DFT results

Formula & Symmetry & Case & measured & Method & Remark & Result \\
\hline
nickel carbonate & R$\bar{3}$c, rhombohedral & - & - & DFT (PBEsol) & doubtful & harmonic mean of the directional hole effective masses 3.062 m_e \\
RuScLa$_{2}$O$_{6}$ & P4/mmm, tetragonal & under 3 GPa pressure & - & DFT (PBEsol) & - & volume per atom 12.3 A^3/atom \\
TiSi2O6 & C222 & -2.25% biaxial strain in the (100) plane & - & HSEsol & - & calculated bandgap 6.07 eV \\
Ge$_{3}$Si$_{5}$ & Cm, monoclinic & +1.5% uniaxial strain parallel to [100] & - & GFN1-xTB (tight binding) & - & ΔE vs. the undeformed cell 1.965 meV atom⁻¹; stress along the uniaxial loading direction (positive for tension) 1.835 GPa \\
AlBN$_{2}$ & R3m, rhombohedral & -1% biaxial strain parallel to (0001) & - & TPSS & - & ΔE vs. the undeformed cell 3.184 meV atom⁻¹; mean in-plane stress (negative in compression) -5.943 GPa \\
Zr$_{2}$Au$_{2}$K$_{2}$PN$_{3}$ & Fmm2, orthorhombic & - & - & DFT (PBEsol) & - & volume per atom 23.8 A^3/atom \\
AuCoSn2 & Imm2 & - & - & PET-OMat-S (machine-learned potential) & - & bulk modulus 95 GPa \\
silver antimony sulfide & R$\bar{3}$, rhombohedral & - & AgSbS2 (C2/c): volume 23.17 Å³/atom (diffraction) & PET-MAD-S 1.6 (machine-learned potential) & - & volume per atom 23.5 A^3/atom \\
LiInO2 & P4/nmm & -0.75% biaxial strain in the (001) plane & - & PBE+D3(BJ) & - & ΔE vs. the undeformed cell 0.821 meV atom⁻¹; mean in-plane stress (negative in compression) -1.321 GPa \\
chalcostibite-type copper antimony diselenide & - & +3% biaxial strain parallel to (001) & - & DFT (PBE) & - & effective mass of electrons 0.24 m_e \\
Sn5Ge2Si3 & R3m & - & - & GFN1-xTB (tight binding) & - & c$_{44}$ 18.24 GPa \\
CdNSe3 & C2/m & - & - & DFT (LDA) & - & formation enthalpy 0.23 eV/atom \\
Al$_{3}$GaN$_{4}$ & P$\bar{4}$3m, cubic & +0.8% biaxial strain parallel to (001) & - & DFT (PBEsol) & without LO-TO splitting & highest-frequency Γ mode without LO–TO splitting 699 cm^-1 \\
ZnCdO$_{2}$ & P4/mmm, tetragonal & - & - & MACE-MPA-0 (machine-learned potential) & - & volume per atom 12.1 A^3/atom \\
MgLi & R$\bar{3}$m, rhombohedral & - & - & PET-MAD-S 1.6 (machine-learned potential) & - & volume per atom 21.0 A^3/atom \\
wurtzite InAs & P63mc & - & InAs (wurtzite, P63mc): band gap 0.48 eV (nanostructure, 10 K, polarized photocurrent spectroscopy) & DFT (r2SCAN) & - & calculated bandgap 0.16 eV \\
Co$_{2}$MoHfSi$_{2}$ & Pmc2$_{1}$, orthorhombic & -0.75% biaxial strain parallel to (001) & - & DFT (PBE) & - & electronic DOS in a window of about ±0.4 eV centered on the Fermi energy 0.566 states/eV per atom; ΔE vs. the undeformed cell 1.847 meV atom⁻¹; mean in-plane stress (negative in compression) -2.902 GPa \\
Hg$_{3}$S$_{2}$Se & P3m1, trigonal & - & - & DFT (PBE) & without LO-TO splitting & highest-frequency Γ mode without LO–TO splitting 259 cm^-1 \\
Zn$_{4}$SiS$_{6}$ & Cc, monoclinic & - & - & DFT (PBEsol) & - & volume per atom 19.2 A^3/atom \\
ZnHgMg$_{2}$Se$_{4}$ & P4mm, tetragonal & - & - & DFT (PBEsol) & without LO-TO splitting & highest-frequency Γ mode without LO–TO splitting 229 cm^-1 \\
Ge$_{2}$NBr & Pmn2$_{1}$, orthorhombic & - & - & DFT (LDA) & - & effective mass of electrons 0.36 m_e \\
hafnium silicate & Cmmm, orthorhombic & - & HfSiO4 (amorphous): band gap 6.0 eV & GW (G0W0 from PBE) & - & calculated bandgap 3.67 eV \\
TiHfSrBaO$_{6}$ & P4/nmm, tetragonal & - & - & DFT (PBE) & doubtful & effective mass of electrons 0.69 m_e \\
SiGe$_{2}$ & P$\bar{3}$m1, trigonal & - & - & DFT (PBEsol) & - & formation enthalpy 0.01 eV/atom \\
CaBaOSe & P4/mmm, tetragonal & under 4.5 GPa pressure & - & GW (G0W0 from PBE) & - & calculated lowest direct band-gap energy E$_{dir}$ 2.687 eV \\
YAgCs$_{2}$F$_{6}$ & P4/mmm, tetragonal & ordered P4/mmm structure with 33% unlike-atom pairs & - & hybrid DFT (HSE06) & doubtful: it includes the strain energy of another functional's geometry & ΔE vs. Fm$\bar{3}$m order 52.63 meV atom⁻¹ \\
PbCdCs$_{2}$Br$_{6}$ & Fm$\bar{3}$m, cubic & -2% biaxial strain parallel to (001) & - & PBE+D3(BJ) & - & calculated lowest direct band-gap energy E$_{dir}$ 2.503 eV \\
Zn$_{3}$LuPAs$_{2}$ & P$\bar{6}$m2, hexagonal & - & - & DFT (LDA) & doubtful & harmonic mean of the directional hole effective masses 0.133 m_e \\
Al$_{2}$AsSb & R3m, rhombohedral & - & - & DFT (PBE) & - & volume per atom 26.7 A^3/atom \\
Fe$_{2}$SrP$_{4}$O$_{14}$ & P$\bar{1}$, triclinic & -1.5% biaxial strain parallel to (001) & - & vdW-DF-cx & not the ground state & maximum local spin moment 4.093 μB \\
SnZrSe$_{4}$ & P$\bar{3}$m1, trigonal & +2% biaxial (0001) strain at constant perpendicular cell length & - & PBE0 & - & calculated bandgap 1.66 eV \\
CoFe$_{2}$ & R32, rhombohedral & -0.75% biaxial strain parallel to (0001) & - & DFT (PBEsol) & doubtful & ΔE vs. the undeformed cell 2.521 meV atom⁻¹ \\